Formula; Symmetry; Case; Method; Remark; Result; expt.
Ga6N5P; P3m1, No. 156; -; DFT (r2SCAN); -; electronic DOS in a window of about ±0.4 eV centered on the Fermi energy 0.037 states/eV per atom; -
Ge2MoSi6W3; Imm2, No. 44; -; DFT (r2SCAN); -; electronic DOS in a window of about ±0.4 eV centered on the Fermi energy 0.114 states/eV per atom; -
LiTi3S6; P-3m1; -; DFT-PBEsol; -; electronic DOS in a window of about ±0.4 eV centered on the Fermi energy 0.348 states/eV per atom; -
aluminum; -; -; DFT-PBE; -; "electronic DOS in a window of about ±0.4 eV centered on the Fermi energy 0.407 states/eV per atom; polarization-averaged intraband plasma energy 12.42 eV; ρ0λ averaged over transport directions 5.048 10⁻¹⁶ Ω m²"; plasma energy = 15.3 eV (Drude fit to optical data), product of resistivity and mean free path = 7.6 10⁻¹⁶ Ω m² (single crystal, by Fuchs' model, residual resistivity against thickness)
CaCu10Sr; P6/mmm, No. 191; H(i)[0], 36-atom cell; DFT-PBE; -; electronic DOS in a window of about ±0.4 eV centered on the Fermi energy 0.387 states/eV per atom; -
rutile-type chromium dioxide; -; H(i)[0], 24-atom cell; DFT (r2SCAN); -; "electronic DOS in a window of about ±0.4 eV centered on the Fermi energy 0.245 states/eV per atom; DOS spin polarization near EF 100 %; net spin magnetic moment per cell 17 μB; largest atomic spin magnetic moment 2.369 μB"; -
ZrCo6Si4Ge2; P3m1; -; DFT (LDA); doubtful: the average over energy may be far from the value at the Fermi level itself, and can even change the other way; electronic DOS in a window of about ±0.4 eV centered on the Fermi energy 0.626 states/eV per atom; -
Mo2P4TaW; Pmm2, No. 25; -; DFT-PBEsol; -; electronic DOS in a window of about ±0.4 eV centered on the Fermi energy 0.371 states/eV per atom; -